DFT results

1. Mg2GeSiAs4 (I-4): DFT (LDA) volume per atom 23.4 Å3/atom
2. AgGaP₂Se₄S₂ (C2): r2SCAN+D3(BJ) volume per atom 22.6 Å3/atom
3. wurtzite BSb: PET-OMat-S+D3(BJ) (machine-learned potential) volume per atom 17.8 Å3/atom
4. Pt₅In (P-62m): PET-OMat-S (machine-learned potential) volume per atom 16.4 Å3/atom
5. Mg₂CdZnSe₄ (I-42m): LC-ωPBE volume per atom 25.2 Å3/atom
6. Zr₃S₂Se₄ (R3), 0.5 GPa: HSE06+D3 volume per atom 24.5 Å3/atom
7. Ti₂VSi₃ (Amm2), +0.8% (100) biaxial strain: PET-OMat-S (machine-learned potential) volume per atom 14.2 Å3/atom
8. ScBr₃ (Pm-3m): r2SCAN+D3(BJ) volume per atom 36.2 Å3/atom
9. ordered In₀.₅Al₀.₅P (Pmm2): PET-MAD-S 1.6 (machine-learned potential) volume per atom 23.0 Å3/atom
10. gamma-TiCu, -1.5% (110) biaxial strain: DFT-r2SCAN volume per atom 13.8 Å3/atom; vs lab value: unstrained TiCu (P4/nmm): volume 14.22 Å³/atom (diffraction)
11. Ti₃Sn (Pm-3m), +0.5% uniaxial deformation along [111]: HSEsol volume per atom 17.4 Å3/atom
12. Ti₄TaV₃Mn₂ (Amm2), +2% uniaxial deformation along [100]: PET-OMAD-S (machine-learned potential) volume per atom 14.0 Å3/atom
13. BiScO₃ (R3c): DFT (LDA) volume per atom 13.2 Å3/atom; vs lab value: BiScO3 (C2): volume 13.73 Å³/atom (diffraction)
14. Ca₂BiSb₂ (Immm), -2.4% (100) biaxial strain: rMS-RPBEl volume per atom 30.5 Å3/atom
15. ZnO (P6₃mc): PET-MAD-S 1.6 (machine-learned potential) volume per atom 11.8 Å3/atom
16. EuFeCoP₂ (I-4m2): DFT-PBEsol volume per atom 14.6 Å3/atom
17. beta-HgS: HSEsol volume per atom 25.1 Å3/atom; vs lab value: volume 25.05 Å³/atom (diffraction)
18. ordered ZrS₁.₅Te₀.₅ (Pm): optB88-vdW volume per atom 25.5 Å3/atom
19. Nb2TiAlC2 (P63mc): DFT-r2SCAN volume per atom 13.3 Å3/atom
20. TaRuPtPd (Pmmm): DFT-PBEsol volume per atom 14.8 Å3/atom
21. rock-salt BaTe (Fm-3m), +1.5% biaxial strain in the (001) plane: DFT-PBEsol volume per atom 43.2 Å3/atom; vs lab value: unstrained BaTe (Fm-3m): volume 42.62 Å³/atom (diffraction)
22. ZnGa₂SnN₄ (I-42m): PET-MAD-S 1.6+D3(BJ) (machine-learned potential) volume per atom 12.3 Å3/atom
23. K₂PdF₃Cl (Amm2): PET-MAD-S 1.6 (machine-learned potential) volume per atom 19.7 Å3/atom
24. ordered Ge₀.₅Si₀.₅C (P-4m2), +1.2% (001) biaxial strain: PBEsol+D3(BJ) volume per atom 11.2 Å3/atom